Calculated properties

compound & space group & case & method & result & expt. \\
\hline
monoclinic CsSbSe$_{2}$ & P2$_{1}$/c & on the r2SCAN+rVV10 structure & G0W0@r2SCAN, plus r2SCAN's shift by spin-orbit coupling & calculated bandgap energy 2.3 eV & - \\
NaBrO3 & P213 & - & revPBE+D3 & heat of formation -0.6 eV atom⁻¹ & formation enthalpy = -334.1 kJ/mol (298.15 K, National Bureau of Standards evaluation of thermochemical measurements) \\